Computed values

Crystal & Space group & System & experiment & Method & Remark & Result \\
\hline
CoPtSi$_2$ & Pmn2$_1$ & - & - & SevenNet-l3i5 (machine-learned potential) & - & volume 13.5 Å³/atom \\
Sn4GeSi3 & Pmm2 & +1.2% biaxial strain in the (010) plane & - & rSCAN & - & energy relative to the unstrained cell 3.231 meV/atom; mean in-plane stress, positive in tension 1.542 GPa \\
MgNb2O6 & P-421m & - & MgNb2O6 (columbite, Pbcn): density = 5.04 g/cm³ & DFT-PBE & - & density 4.788 g/cm³; mean distance to the nearest neighbour 1.935 Å; lattice constant a 4.759 Å; lattice constant c 9.375 Å \\
CaYAl8 & Cmmm & - & - & PW91 & - & density of states within about 0.2 eV of the Fermi level 0.539 states/eV per atom \\
GeO$_6$Si$_2$ & C222 & at a pressure of 20 GPa & - & DFT (r2SCAN) & - & volume 9.9 Å³/atom \\
Cd$_7$Pt$_3$ & Im$\bar{3}$m & same cell size and shape as Pt$_3$In$_7$ & - & DFT (r2SCAN) & - & mean distance to the nearest neighbour 2.788 Å; mean distance from the Cd site to its first shell of neighbours 2.880 Å \\
Cu3AsS4 & Pmn21 & -0.5% biaxial strain in the (001) plane & - & DFT-PBE & - & longest distance from Cu to its first shell of neighbours 2.323 Å; strain normal to the (001) plane 0.278 % \\
NbTe2 & - & sheet & - & DFT (r2SCAN) & - & density of states within about 0.2 eV of the Fermi level 0.990 states/eV per atom \\
PbSnY$_6$ & P4/mmm & - & - & DFT-PBE & without LO-TO splitting & highest zone-center phonon frequency 160 cm-1 \\
HfPtGe2 & Pmn21 & - & - & DFT (r2SCAN) & - & volume 17.8 Å³/atom \\
TiCrO3 & R-3 & - & - & DFT-PBE & - & net magnetic moment 0.42 μB/atom \\
marcasite-type cobalt diarsenide & - & - & CoAs2 (P21/c): volume = 15.42 Å³/atom (diffraction) & DFT-PBE & - & volume 15.7 Å³/atom \\
Mg$_2$O$_3$Zn & P6$_3$/mmc & - & - & SevenNet-l3i5 (machine-learned potential) & - & formation energy -2.23 eV/atom \\
In2GeHfO7 & Cm & - & - & DFT-PBEsol & - & formation energy -2.17 eV/atom \\
Pd2Si & Pnnm & at 15 GPa & Pd2Si (P-62m) at ambient pressure: density = 9.6 g/cm³ & DFT (r2SCAN) & - & density 10.18 g/cm³; mean distance to the nearest neighbour 2.458 Å; shortest distance from Si to its first shell of neighbours 2.458 Å; longest distance from Si to its first shell of neighbours 2.458 Å; change in volume -12.57 % \\
AgBiK$_2$ & Cmcm & -0.75% uniaxial strain parallel to [100] & - & GLLB-SC & - & mean electron effective mass 0.21 m_e \\
La$_2$Li$_2$O$_{10}$Ti$_3$ & I4/mmm & at a pressure of 8 GPa & - & DFT-PBEsol & - & change in volume -6.462 % \\
CrN$_2$Ta & Cm & same cell size and shape as CrMoN$_2$ & - & HSE03 & - & largest spin moment on one atom 1.737 μB \\
TaNb3As2P2 & Cm & -2.4% uniaxial strain along [010], other dimensions held & - & DFT-PBE & - & energy relative to the unstrained cell 9.448 meV/atom; uniaxial stress, positive in tension -7.663 GPa \\
O$_4$RuW & Cmmm & -1.5% (100) biaxial strain & - & DFT-PBE & - & volume 10.8 Å³/atom \\
MoReTe$_4$ & - & 2D sheet & - & DFT (LDA) & doubtful: it includes the strain energy of another functional's geometry & formation energy -0.04 eV/atom \\
GaIn$_2$O$_6$Sc & R3 & - & - & DFT (r2SCAN) & - & calculated band gap 2.82 eV \\
O$_6$PbSr$_2$Ti & P4/mmm & - & - & DFT-PBEsol & without LO-TO splitting & highest zone-center phonon frequency 769 cm-1 \\
MoSi3C4 & P3m1 & +4.5% shear strain between [11-20] and [1-100] & - & DFT (r2SCAN) & - & calculated band gap 0.00 eV \\
rutile titanium dioxide & P4$_2$/mnm & +2% strain along [001], no Poisson relaxation & - & DFT-PBE & - & mean distance to the nearest neighbour 1.980 Å; shortest distance from Ti to its first shell of neighbours 1.980 Å; longest distance from Ti to its first shell of neighbours 2.009 Å \\
NbSi$_4$V & P2 & - & - & DFT-PBE & - & formation energy -0.49 eV/atom \\
GeSi & Pmma & -3% (010) biaxial strain & - & PET-OMAD-S (machine-learned potential) & - & energy relative to the unstrained cell 18.85 meV/atom; mean in-plane stress, positive in tension -4.722 GPa \\
HfSi5C6 & P3m1 & - & - & PET-OMAD-S (machine-learned potential) & - & formation energy -0.15 eV/atom \\
AlGa$_3$In$_2$N$_6$ & P3m1 & - & - & DFT (r2SCAN) & - & formation energy -0.53 eV/atom \\
ordered InGa$_{0.5}$Al$_{0.5}$Se$_{3}$ & R3, no. 146 & - & - & DFT-PBEsol & doubtful: it includes the strain energy of another functional's geometry & formation energy -0.52 eV/atom \\
MoN$_2$W & P3m1 & -4.5% biaxial (0001) strain at constant perpendicular cell length & - & DFT-PBEsol & - & mean distance to the nearest neighbour 1.944 Å; shortest distance from N to its first shell of neighbours 1.943 Å; longest distance from N to its first shell of neighbours 2.021 Å \\
Ba$_2$O$_6$SnTi & Fm$\bar{3}$m & +2% biaxial (001) strain at constant perpendicular cell length & - & PET-OMat-S+D3(BJ) (machine-learned potential) & - & energy relative to the unstrained cell 11.40 meV/atom; mean in-plane stress, positive in tension 6.385 GPa \\